MACE-MPA-0 (machine-learned potential) run on orthorhombic yttrium lutetium aluminum oxide (Y3Lu3Al2O2) (space group Fmmm, #69) finished: volume = 20.9 Å³ per atom
r2SCAN run on BaPb3O4 (space group I4mm), +1.5% uniaxial strain along [100] (remark: doubtful: two programs disagree under PBEsol) finished: c = 9.748 angstrom
WC run on tetragonal magnesium yttrium platinum germanide (MgYPtGe2) (space group I-4m2, #119) finished: softest optical mode frequency at q = 0 (negative if unstable) = 73.90 1/cm
r2SCAN run on α-PbO2 (space group Pbcn, #60) finished: volume = 13.7 Å³ per atom [observed: volume 13.49 Å³/atom (diffraction)]
mBJ run on monoclinic Hg2 S1 Te3 Zn2 (space group Pm, #6) finished: CBM effective mass = 0.10 m_0
r2SCAN run on trigonal Mn2CoNi9 intermetallic (space group P-3m1, #164) finished: density of states within about 0.4 eV of the Fermi energy = 0.702 states/eV per atom, spin polarisation in the vicinity of the Fermi level = -55.56 %, max. atomic spin moment ms = 3.647 μB
r2SCAN+SOC run on K3Rh3TeSe5 (space group Cm) (remark: doubtful: it includes the strain energy of another functional's geometry) finished: energy relative to the composition-weighted average of KRhSe2 and KRhTe2 in their R-3m forms = 12.04 meV per atom
HSE03+SOC run on monoclinic Ta2W2Ru intermetallic (space group C2/m, #12) finished: density of states within about 0.2 eV of the Fermi energy = 0.603 states/eV per atom